Task: estimate the PBEsol result for antifluorite Li2S (space group Fm-3m) (-1.2% biaxial strain in the (111) plane).
Answer: calculated energy band gap 3.17 eV

Q: What does rVV10 give for Cu2Al3 (space group P-3m1, #164) ((0001) in-plane biaxial strain of -2%)?
A: The atomic volume is 14.7 A^3/atom.

In experiments on MgZnO2 (alloy, P63mc), the band gap is 4.5 eV (film).
Q: What does PBE give for MgZnO2 (space group P4/mmm) (-1.2% biaxial strain in the (001) plane)?
A: The calculated energy band gap is 1.80 eV.

Q: What does LDA give for AlBNP (space group P3m1, #156) (-1.5% uniaxial strain parallel to [1-100])?
A: The calculated minimum direct band gap is 1.225 eV.

As measured, Pt (Fm-3m) has a C44 of 76.5 GPa (fcc), a plasma energy of 6.6 eV (300 K, infrared Drude fit), a Poisson's ratio of 0.39, a longitudinal speed of sound of 3.96 km/s (polycrystal, 293 K) and a transverse speed of sound of 1.72 km/s.
Q: What does PBEsol give for fcc Pt?
A: The stiffness matrix element C44 is 78.88 GPa, the unscreened plasma energy averaged over polarisation directions is 8.898 eV, the bulk resistivity × MFP, directional mean is 3.458 10⁻¹⁶ Ω m², the Poisson's ratio (Hill) is 0.392, the longitudinal sound velocity v_l (polycrystalline) is 4.187 km/s and the transverse sound velocity v_t of the polycrystalline aggregate is 1.764 km/s.

Task: estimate the r2SCAN result for TaNb2CN2 (space group P3m1, #156).
Answer: average DOS within approximately ±0.2 eV of the Fermi level 0.387 states/eV per atom, unscreened plasma energy averaged over polarisation directions 3.826 eV, ω_p (basal plane) 4.527 eV, Drude plasma energy ħω_p along the c axis 1.712 eV, bulk resistivity × MFP, directional mean 14.95 10⁻¹⁶ Ω m² and ρ_0λ within the basal plane 10.88 10⁻¹⁶ Ω m²

Task: estimate the PBE result for AuZn2 (space group Fm-3m, #225).
Answer: atomic volume 19.0 A^3/atom

Q: What does PBEsol give for Ba2LaIrO6 (space group R-3, #148)?
A: The atomic volume is 15.4 A^3/atom.

Task: estimate the PET-OMAD-S (machine-learned potential) result for YNiSb (space group F-43m, #216).
Answer: bulk modulus K 97 GPa

Q: What does PBEsol+SOC give for WTaAl2 (space group P4/mmm, #123) (cell parameters taken from TiTaAl2)?
A: The average DOS within approximately ±0.2 eV of the Fermi level is 0.654 states/eV per atom and the average Fermi velocity is 4.385 10⁵ m/s.

Task: estimate the r2SCAN result for Ag3Cu3Sn2 (space group P-6m2, #187).
Answer: stiffness matrix element C33 157.5 GPa, stiffness matrix element C44 41.65 GPa, Poisson's ratio (Hill) 0.355, longitudinal sound velocity v_l (polycrystalline) 3.938 km/s, transverse sound velocity v_t of the polycrystalline aggregate 1.867 km/s and Debye temperature from elastic constants 245.3 K

Q: What does PBE give for bcc Mo (+1% uniaxial strain parallel to [111])?
A: The ρ_0λ within the basal plane is 5.944 10⁻¹⁶ Ω m² and the (ρλ)_c is 5.885 10⁻¹⁶ Ω m².

Q: What does r2SCAN give for Al3NP2 (space group P3m1, #156) ((11-20) in-plane biaxial strain of -0.8%)?
A: The energy relative to the unstrained structure is 1.603 meV atom⁻¹ and the ⟨σ_∥⟩ (tension positive) is -1.863 GPa.

Task: estimate the PET-OMAD-S (machine-learned potential) result for LiPt5 (space group P6/mmm, #191).
Answer: bulk modulus K 191 GPa

As measured, ZnO (P63mc) has a volume of 11.90 Å³/atom (293 K, diffraction).
Q: What does r2SCAN give for B3 ZnO?
A: The atomic volume is 11.9 A^3/atom.

Task: estimate the PBEsol result for zinc-blende BAs.
Answer: static dielectric constant κ 9.9